First-principles data

crystal  space group  system  measured  theory  remark  result
CaFeOTe  No. 11  biaxial ε∥ = +2%, (001) plane  -  GGA-PBEsol  -  volume 20.0 Å³/atom
Mg4ZnCdS6  No. 5  -  -  r²SCAN  -  theoretical smallest direct gap 1.869 eV
4H-Ag  P63/mmc  +2% uniaxial strain along [11-20]  -  MEAM (force field)  -  energy relative to the unstrained cell 1.750 meV/atom; uniaxial stress, positive in tension 1.567 GPa
Pd5Zn4Al  P4/mmm  -  -  r²SCAN  -  volume 14.0 Å³/atom
Cs2InBiBr6  No. 225  -  -  r²SCAN  -  volume 41.1 Å³/atom
TlLiHgTe2  No. 119  -  -  AM05  -  lowest optical phonon at the zone centre (negative if imaginary) 27.14 cm⁻¹
scheelite-type CaMoO4  No. 88  [110], [001] shear strain component = +6.75%  unstrained CaMoO4 (I41/a): band gap 4.76 eV (single crystal, optical absorption edge)  HSE  -  theoretical band gap 5.04 eV
Ta4AlSn  No. 97  -  -  PET-OMAD-S (machine-learned potential)  without LO-TO splitting  highest zone-center phonon frequency 424 cm-1
ordered Ba0.25Ca0.75O  No. 65  -  -  r²SCAN  -  theoretical smallest direct gap 3.288 eV
AgAu3Sb  No. 15  -  -  GGA-PBEsol  -  bulk modulus 129 GPa
FeSi2  No. 64  under an applied pressure of 6 GPa  FeSi2 (Cmce) at ambient pressure: hole mass 0.9 m_e (multi-band fit to Udono's measured conductivity)  r²SCAN  -  hole mass (harmonic mean over directions) 0.268 m_e
MnCoAl  No. 107  -  -  HSE  -  theoretical band gap 0.00 eV
Ca4Co3Ir3Pb2  R-3m  +3% biaxial strain in the (0001) plane, other dimensions held  -  GGA-PBEsol  -  density of states within about 0.4 eV of the Fermi level 1.038 states/eV per atom; spin polarisation near the Fermi level -37.16 %; largest spin moment on one atom 1.316 μB; energy relative to the unstrained cell 23.70 meV/atom; mean in-plane stress, positive in tension 6.433 GPa
ordered Zr0.5Ti2.5O4  No. 65  -  -  r²SCAN  -  density of states within about 0.4 eV of the Fermi level 0.390 states/eV per atom
AuInGeSe2S2  C2  +0.8% uniaxial strain along [100]  -  HSE  -  theoretical band gap 1.76 eV
SrPtGe  No. 198  -  -  MACE-MPA-0 (machine-learned potential)  -  volume 25.0 Å³/atom